Simulation summary

[PBEsol] sphalerite-type cadmium telluride: cell volume per atom = 34.2 Å³/atom; vs measured: volume = 34.01 Å³/atom (diffraction)
[PBE] Cs2AgTaS4 (Fddd): cell volume per atom = 34.0 Å³/atom; vs measured: volume = 32.40 Å³/atom (diffraction)
[PBE] Al2GaSb3 (Imm2): cell volume per atom = 30.2 Å³/atom
[PBEsol] Al2BAs3 (P3m1): cell volume per atom = 19.8 Å³/atom
[PBE+D3(BJ)] RbCsAs2O4 (Pmc2_1): cell volume per atom = 20.9 Å³/atom
[PBEsol] Cd2HgTe3 (Pm): cell volume per atom = 34.5 Å³/atom
[rSCAN] lithium hydride (Fm-3m): cell volume per atom = 8.0 Å³/atom; vs measured: volume = 8.45 Å³/atom (diffraction)
[LDA] rhombohedral lanthanum aluminate: cell volume per atom = 10.6 Å³/atom; vs measured: volume = 10.85 Å³/atom (diffraction)